Bi2 O2 Te1 (I4/mmm, No. 139), (101) facet, thickness t = 11.4 Å / PBEsol+D3(BJ) / electron affinity: 3.3 eV
Al4 As2 P1 Sb1 (P3m1, No. 156), (11-20) facet, thickness t = 10.2 Å / vdW-DF-cx / electron affinity: 3.8 eV
CaHF (F-43m), (110) surface, 7.6 Å film / GGA-PBE / electron affinity: 1.0 eV
GeS (R3m), (11-20) surface, 7.5 Å film / GGA-PBE / electron affinity: 4.0 eV; vs experiment: GeS (Pnma): electron affinity = 4.11 eV (photoemission ionisation energy minus band gap)
Pb1 Sb2 Te4, atomically thin sheet / LAK / electron affinity: 4.1 eV
rutile SnO2 (P42/mnm), (100) surface, 7.2 Å film / HSE06@PBE / electron affinity: 6.2 eV; vs experiment: SnO2 (rutile, P42/mnm): electron affinity = 4.5 eV (approximate, from conduction band minimum versus vacuum)
Hf1 O4 Zr1, slab cut parallel to the (001) plane, thickness ≈ 8 Å, indexed as {101} in the underlying tetragonal cell / LDA / electron affinity: 3.4 eV
Mg1 N4 Sr4 Zn1 (Cmmm, No. 65), (100) facet, thickness t = 5.4 Å / HSE06@PBE / electron affinity: 2.6 eV
As1 Ga1 In1 N1, slab cut parallel to the (11-20) plane, ≈7-Å-thick layer, indices in the ordered crystal's lattice basis / LDA / electron affinity: 4.5 eV
zinc-blende InSb (F-43m), (110) surface, 18.4 Å film / GGA-PBEsol / electron affinity: 4.2 eV; vs experiment: electron affinity = 4.59 eV (single crystal, (110) face, photoelectric threshold minus gap)
CsCl-type CsI (Pm-3m), (110) surface, 9.6 Å film / HSE / electron affinity: 1.3 eV; vs experiment: CsI (Pm-3m): electron affinity = 0.1 eV
Ge1 Si1 Sn1 (Ima2, No. 46), (100) facet, H-terminated 4.1 Å slab / GGA-PBE / electron affinity: 3.1 eV
Mg2CdHg2S2Te3 (Cm), (010) surface, 4.4 Å film / GGA-PBE / electron affinity: 3.4 eV
thortveitite (Sc2Si2O7) (C2/m), (110) surface, 5.1 Å film / GGA-PBE / electron affinity: 3.3 eV
SrPbF4 (R-3m), (11-20) surface, 8.4 Å film / LDA / electron affinity: 2.0 eV
zinc-blende TiC (F-43m), (110) surface, 14.9 Å film / GGA-PBE / electron affinity: 3.4 eV
Sb2 Se2 Te1 (R-3m, No. 166), atomically thin sheet, layer count 3 / r2SCAN+D3(BJ) / electron affinity: 4.6 eV
S1 Se3 W2 (Cm, No. 8), atomically thin sheet, layer count 2 / rev-vdW-DF2 (remark: doubtful) / electron affinity: 4.0 eV
SnGeO4 (P-421m), (001) surface, 12.2 Å film / GGA-PBE / electron affinity: 5.7 eV
Al1 Ga2 In2 Sb5 (R3m, No. 160), (11-20) facet, thickness t = 6.8 Å / BLYP / electron affinity: 4.0 eV
Al2 O3, slab cut parallel to the (0001) plane, around 9 angstroms thick, outermost aluminum swapped out for scandium / optB88-vdW / electron affinity: 0.7 eV
wurtzite SnC, (10-10) facet, H-terminated 6.1 Å slab / PW91 / electron affinity: 2.1 eV
HfSnS4 (Imma), (110) surface, 5.1 Å film / GGA-PBEsol / electron affinity: 4.9 eV
rutile TiO2 (P42/mnm), (110) surface, 13.0 Å film / GGA-PBEsol / electron affinity: 5.4 eV; vs experiment: TiO2 (rutile, P42/mnm): electron affinity = 4 eV (single crystal, derived from Au barrier height, assuming effective mass 9 m0, Au Schottky barrier)